Simulation summary

* CsRbPd2F6 in P4/mmm, no. 123: r2SCAN+rVV10 calculated least direct gap 2.11 eV
* LuTaO4 in Pnna, no. 52: r2SCANh calculated least direct gap 5.71 eV, calculated band gap with spin-orbit coupling 5.63 eV, density 9.90 g/cm³, energy above competing phases 6 meV/atom [experiment: LuTaO4 (phase not stated): density 9.75 g/cm³]
* PbP2O6 in P-31m: HSEsol calculated least direct gap 5.03 eV, calculated band gap with spin-orbit coupling 4.18 eV, density 6.21 g/cm³, energy above competing phases 167 meV/atom [experiment: PbP2O6 (amorphous): density 5 g/cm³ (melt-quenched glass)]
* Cs2TeO3 in P-3m1, no. 164: DFT-PBE calculated least direct gap 3.70 eV
* LiCuS in Fddd, no. 70: hybrid DFT (HSE06) calculated least direct gap 2.66 eV, density 3.35 g/cm³, energy above competing phases 0 meV/atom
* BaC2O5 in P2/c: hybrid DFT (HSE06) calculated least direct gap 6.69 eV
* RbAu3Se2 in P-3m1, no. 164: hybrid DFT (HSE06) calculated least direct gap 2.69 eV
* RbI2Cl in P4/mmm, no. 123: hybrid DFT (HSE06) calculated least direct gap 2.05 eV
* TaO2 in P21/c, no. 14: hybrid DFT (HSE06) calculated least direct gap 0.79 eV [experiment: TaO2 (P42/mnm): band gap 0.3 eV (film, spectroscopic ellipsometry)]
* gamma-SnF2: HSE06+D3 calculated least direct gap 4.91 eV, density 4.81 g/cm³, energy above competing phases -13 meV/atom [experiment: SnF2 (C2/c): density 4.85 g/cm³ (293 K)]
* La2OsI2 in P-3m1, no. 164: DFT-PBE calculated least direct gap 0.47 eV
* TlCdCl3 in Pm-3m, no. 221: hybrid DFT (HSE06) calculated least direct gap 4.32 eV
* BaMgNH in P4/nmm, no. 129: hybrid DFT (HSE06) calculated least direct gap 2.92 eV
* NaGaH4 in Cmcm, no. 63: DFT (r2SCAN) calculated least direct gap 5.55 eV
* Tl3Bi2O4Br3 in P4/mmm, no. 123: r2SCANh calculated least direct gap 2.82 eV, density 8.43 g/cm³, energy above competing phases 5 meV/atom
* Ac2Mn2O7 in Cmcm, no. 63: DFT (r2SCAN) calculated least direct gap 0.52 eV
* RbMn2AsS in Cmcm, no. 63: hybrid DFT (HSE06) calculated least direct gap 2.17 eV
* BiHgS2Cl in Pnma, no. 62: r2SCAN+rVV10 calculated least direct gap 1.46 eV
* AlN: DFT (r2SCAN) calculated least direct gap 4.88 eV [experiment: band gap 6.1 eV (direct)]
* Rb2AgNbSe4 in Fddd, no. 70: hybrid DFT (HSE06) calculated least direct gap 2.65 eV
* CuScS2 in R-3m, no. 166: hybrid DFT (HSE06) calculated least direct gap 2.40 eV [experiment: CuScS2 (P3m1): smallest direct gap 2.3 eV (optical absorption)]
* Ba2S2O7 in Pm, no. 6: r2SCANh calculated least direct gap 5.04 eV, density 4.40 g/cm³, energy above competing phases 21 meV/atom
* HfTaN3 in R-3, no. 148: DFT (r2SCAN) calculated least direct gap 2.20 eV
* NaTa3O8 in I-4, no. 82: hybrid DFT (HSE06) calculated least direct gap 4.50 eV
* elpasolite Rb2NaYF6 in Fm-3m: hybrid DFT (HSE06) calculated least direct gap 8.85 eV
* KHoW2O8 in C2/c, no. 15: hybrid DFT (HSE06) (remark: 4f levels left out) calculated least direct gap 5.25 eV
* IrSeI in P63mc, no. 186: hybrid DFT (HSE06) calculated least direct gap 1.76 eV
* TiSi5O12 in I222, no. 23: hybrid DFT (HSE06) calculated least direct gap 6.42 eV
* LaThI6 in I4/m, no. 87: hybrid DFT (HSE06) calculated least direct gap 0.85 eV
* Cs3SeS2 in P2/m, no. 10: hybrid DFT (HSE06) calculated least direct gap 2.40 eV
* Ag2HgBr4 in Cmmm: DFT-PBEsol calculated least direct gap 0.52 eV
* monoclinic BaCO3: hybrid DFT (HSE06) calculated least direct gap 6.41 eV